Simulation summary

Q: What does DFT-PBE give for rock salt InN?
A: The volume is 13.2 Å³ per atom.
In experiments on InN (P63mc), the volume is 15.39 Å³/atom (diffraction).

Q: What does SevenNet-0 (machine-learned potential) give for monoclinic Cd3 Hg3 S4 Se2 in Cm (ε_[100] = +1.6%, uniaxial)?
A: The volume is 28.0 Å³ per atom.

Task: estimate the DFT-r2SCAN result for hexagonal Ba3 O9 Sr1 Ta2 in P6_3/mmc (-2.4% (10-10) biaxial strain).
Answer: volume 16.2 Å³ per atom
In experiments on unstrained Ba3 O9 Sr1 Ta2 (P63/mmc), the volume is 16.34 Å³/atom (diffraction).

Q: What does DFT-PBEsol give for TaNbN2 in P3m1 (at 10 GPa)?
A: The volume is 12.3 Å³ per atom.

Task: estimate the RPBE result for cubic In2 O1 in Pn-3m.
Answer: volume 23.3 Å³ per atom

Task: estimate the DFT-PBEsol result for cubic Mg4 O7 Te1 in F-43m (-2.4% (001) biaxial strain).
Answer: volume 13.1 Å³ per atom

Task: estimate the PW91 result for trigonal Fe2 Se1 Te1 in P-3m1.
Answer: volume 18.4 Å³ per atom

Q: What does PET-MAD-S 1.6 (machine-learned potential) give for monoclinic Ge1 Sn5 in Cm (+3.6% (010) biaxial strain)?
A: The volume is 34.6 Å³ per atom.